At the GGA-PBEsol level, Hf2RuPdP2 in Pmm2 shows a total-energy difference E − E(ordered I-42d) of 3.690 meV atom⁻¹. At the r2SCAN+D3(BJ) level, C5H13Cl3N2Zn in P21 shows a cell volume per atom of 10.7 Å³/atom. As measured, C5H13Cl3N2Zn (P21) has a volume of 11.21 Å³/atom (293 K, diffraction). At the GGA-PBEsol level, Ga5NPAs3 in P1 (P1 order with 40% unlike pairs) (remark: doubtful: it relaxed to a cell whose proportions differ from the given one's by over 8%) shows a configurational energy relative to the ordered Cm structure containing 42% unlike pairs of 2.782 meV atom⁻¹. At the r²SCAN level, Ti6PtIn in Pm-3 shows an a of 5.121 Å, a ρ_calc of 7.383 g/cm³, a mean nearest-neighbour distance of 2.558 Å, a shortest In–X distance (X in the first shell) of 2.886 Å and a first-shell In bond distance (max.) of 2.886 Å. At the GAM level, KIrS2 in P-3m1 shows a bulk elastic modulus of 68 GPa. According to PET-MAD-S 1.6 (machine-learned potential), In3Ga3PSb5 in Pm (+2.4% uniaxial strain along [001]) has an E(ε) − E(0) of 4.430 meV atom⁻¹ and a uniaxial tensile stress (negative in compression) of 1.955 GPa. At the GGA-PBEsol level, Sc2MnGa in P4/mmm shows a DOS within ~0.2 eV of EF of 1.054 states/eV per atom, a ⟨vF⟩ of 2.629 10⁵ m/s, a spin polarization near the Fermi level of -60.82 %, a shear modulus (VRH average) of 43.72 GPa, a VRH Young's modulus of 112.5 GPa and a C11 of 127.5 GPa. According to MACE-MPA-0 (machine-learned potential), ZrB12 in Fm-3m (+2% biaxial strain in the (001) plane, other dimensions held) has an E(ε) − E(0) of 10.85 meV atom⁻¹ and an avg. in-plane stress (+ = tension) of 10.79 GPa. At the HSE06 level, BaSrGeS4 in P21/m (-2.4% uniaxial strain along [100], other dimensions held) shows a calculated minimum direct energy gap of 3.801 eV, an E(ε) − E(0) of 3.212 meV atom⁻¹ and a uniaxial tensile stress (negative in compression) of -1.538 GPa. At the WC level, PbSn4HgSe6 in P2/m shows a calculated energy band gap of 0.00 eV. According to PET-OMat-S (machine-learned potential), Fe4Pt3Co in C2/m has a ΔHf of -0.16 eV atom⁻¹. According to r²SCAN, In2S in C2/m has an a of 13.28 Å, a b of 3.886 Å, a c-axis lattice parameter of 6.222 Å, a ρ_calc of 5.550 g/cm³, a mean nearest-neighbour distance of 2.682 Å and a β angle of the conventional unit cell of 102.7 deg. In experiments on In2S (phase not stated), the density is 5.87 g/cm³. According to HSE06+D3(BJ), V2Sn3Se10 in P-3m1 (at 4 GPa) has a calculated energy band gap of 0.00 eV. According to MACE-MPA-0 (machine-learned potential), Au2GaSn2 in Cmc21 (-1.2% uniaxial strain along [010]) has a cell volume per atom of 25.1 Å³/atom. At the GGA-PBEsol level, eta-UO3 (+1.8% shear strain between [100] and [010]) (remark: without LO-TO splitting) shows a top zone-centre optical mode of 775 1/cm. According to rev-vdW-DF2, Hf2SnSe6 in C2/m (+5.4% shear strain between [010] and [100]) has an E(ε) − E(0) of 4.647 meV atom⁻¹ and a stress in shear of 1.049 GPa.